First-principles data

Q: What does hybrid DFT (HSE06) give for Mo2CuSbO8 (space group C2/c, #15)?
A: The computed least direct gap is 1.58 eV.

Task: estimate the hybrid DFT (HSE06) result for HfTi3O8 (space group P-1).
Answer: computed least direct gap 4.85 eV

Task: estimate the hybrid DFT (HSE06) result for ZnCu2SiSeS3 (space group Cm, #8).
Answer: computed least direct gap 2.28 eV and computed band gap with spin-orbit coupling 2.27 eV

Q: What does hybrid DFT (HSE06) give for Zr3Ba4O8Se2 (space group I4/mmm, #139)?
A: The computed least direct gap is 2.50 eV.

Q: What does hybrid DFT (HSE06) give for ZnAlON (space group Pmn21)?
A: The computed least direct gap is 3.60 eV.

Q: What does hybrid DFT (HSE06) give for SrB4O7 (space group C2)?
A: The computed least direct gap is 9.48 eV.

Q: What does hybrid DFT (HSE06) give for stibiotantalite (TaSbO4)?
A: The computed least direct gap is 4.18 eV, the computed band gap with spin-orbit coupling is 4.15 eV, the density is 7.43 g/cm³ and the energy above competing phases is -25 meV/atom.
As measured, it has a band gap of 3.7 eV (powder, diffuse reflectance) and a density of 7.5 g/cm³ (stibiotantalite).

Task: estimate the hybrid DFT (HSE06) result for the lithium uranium oxide Li4UO5 (space group I4/m, #87).
Answer: computed least direct gap 4.11 eV

Task: estimate the hybrid DFT (HSE06) result for double perovskite cesium sodium bismuth chloride.
Answer: computed least direct gap 4.87 eV and computed band gap with spin-orbit coupling 3.72 eV
Measurements on Cs2NaBiCl6 (Fm-3m) find an optical gap of 3.42 eV (UV-vis absorption).

Q: What does hybrid DFT (HSE06) give for delafossite AgRhO2 (space group R-3m)?
A: The computed least direct gap is 2.46 eV and the computed band gap with spin-orbit coupling is 2.12 eV.
Experimentally, it has an optical gap of 1.7 eV (the onset of absorption, at an unstated temperature, by diffuse reflectance, on a powder in KBr).

Q: What does hybrid DFT (HSE06) give for the barium scandium chloride Ba2ScCl7 (space group P42/m, #84)?
A: The computed least direct gap is 5.47 eV.

Task: estimate the hybrid DFT (HSE06) result for the lanthanum platinum iodide La6PtI10 (space group P-1, #2).
Answer: computed least direct gap 0.67 eV

Q: What does hybrid DFT (HSE06) give for BaHfB2O6 (space group R-3, #148)?
A: The computed least direct gap is 6.61 eV and the computed band gap with spin-orbit coupling is 6.60 eV.

Q: What does hybrid DFT (HSE06) give for the cadmium aluminum telluride Cd2Al6Te11 (space group C2, #5)?
A: The computed least direct gap is 2.42 eV and the computed band gap with spin-orbit coupling is 2.20 eV.

Q: What does hybrid DFT (HSE06) give for the yttrium magnesium indium sulfide YMgInS4 (space group P4122, #91)?
A: The computed least direct gap is 3.40 eV and the computed band gap with spin-orbit coupling is 3.36 eV.

Q: What does hybrid DFT (HSE06) give for 4H-silicon carbide?
A: The computed least direct gap is 4.37 eV.
Experimentally, SiC (cubic, F-43m) has a smallest direct gap of 6.0 eV (300 K).